1. orthorhombic Y₂Sc₂InGa₂N₇ (space group Imm2): PET-OMAD-S (machine-learned potential) formation energy -1.08 eV atom⁻¹
2. cubic YTe (space group F4̄3m): PET-OMAD-S (machine-learned potential) formation energy -0.89 eV atom⁻¹
3. hexagonal BN (space group P6₃/mmc): rVV10 (remark: doubtful) lattice constant c 6.690 Å [lab value: a = 2.504, c = 6.661 Å (hexagonal (h-BN))]
4. VSbO2Se2 (space group Cmmm): MACE-MPA-0 (machine-learned potential) mean atomic volume 18.0 Å³/atom
5. tetragonal Ni₆SbTe₂ (space group I4mm): PW91 N(E) within ~0.2 eV of E_F 0.699 states/eV per atom
6. CdHgSe2 (space group P3m1), +0.75% uniaxial strain along [1-100]: Stillinger-Weber (force field) lowest optical-branch frequency at the BZ center (negative for an imaginary mode) 58.59 cm^-1
7. PbCl₂, 2D sheet: LDA hole conductivity effective mass (directional harmonic mean) 1.828 m0, mean 2D Young's modulus 15.48 N/m
8. Cs4BiTaCl12 (space group R-3m), +0.5% biaxial strain in the (0001) plane: PBE hole conductivity effective mass (directional harmonic mean) 3.446 m0, elastic strain energy 0.064 meV atom⁻¹, average in-plane normal stress (+ tensile, − compressive) 0.053 GPa
9. cubic CsRbTeI₆ (space group F4̄3m), +1.5% uniaxial strain along [001]: PET-OMat-S (machine-learned potential) elastic strain energy 0.315 meV atom⁻¹, uniaxial stress σ (positive in tension) 0.143 GPa
10. trigonal Se (space group P3221), at 4.5 GPa: PBE+D3(BJ) mean atomic volume 21.7 Å³/atom [lab value: Se (P3121) at ambient pressure: volume = 26.10 Å³/atom (diffraction)]
11. normal spinel Mg₂SnO₄: PBEsol mean atomic volume 11.3 Å³/atom
12. Li2AuAs (space group Fm-3m): LDA (remark: without LO-TO splitting) highest optical phonon frequency at Γ 368 cm^-1
13. VFeO3 (space group R32): RPBE magnetic moment 1.02 μB/atom [lab value: VFeO3 (phase not stated): saturation moment per atom = 0.03 μB (4.2 K, at 11 kG, weak net moment, vibrating coil magnetometer)]
14. rhombohedral PdAuAl₄ (space group R3̄m), at 2.5 GPa: PBE N(E) within ~0.2 eV of E_F 0.340 states/eV per atom
15. orthorhombic SnCSi₂O₈ (space group Cmmm): MACE-MPA-0 (machine-learned potential) mean atomic volume 9.4 Å³/atom
16. V2STe2 (space group P-6m2), spins ferromagnetic: optB86b-vdW calculated electronic band gap 0.00 eV
17. AuCu3O8 (space group Amm2), at 2 GPa: PBE+D3(BJ) maximum first-shell O–neighbour separation r_max 2.043 Å, dilatation ΔV/V -4.026 %
18. orthorhombic RuAs₂ (space group Pnnm), on the lattice of RuP2: PBEsol (remark: doubtful: the gap is so narrow that the bands may be inverted) hole conductivity effective mass (directional harmonic mean) 0.250 m0
19. Al3BSb4 (space group R3m): PBEsol N(E) within ~0.2 eV of E_F 0.025 states/eV per atom
20. hexagonal CeAgSn (space group P6₃mc): PBEsol magnetic moment 0.33 μB/atom
21. Ca2AlNbO6 (space group P4/mmm): PBEsol formation energy -3.02 eV atom⁻¹
22. tetragonal VZrC₂ (space group P4/mmm): MACE-MPA-0 (machine-learned potential) bulk modulus K 244 GPa
23. orthorhombic HfMoTe₄ (space group Pmn2₁): r2SCAN+rVV10 (remark: doubtful: it includes the strain energy of another functional's geometry) formation energy -0.45 eV atom⁻¹
24. wurtzite GaP (space group P6₃mc), +0.5% uniaxial strain along [1-100]: PBEsol (remark: doubtful) static dielectric constant 12.3 [lab value: unstrained GaP (zincblende, F-43m): static permittivity = 11.1 (300 K)]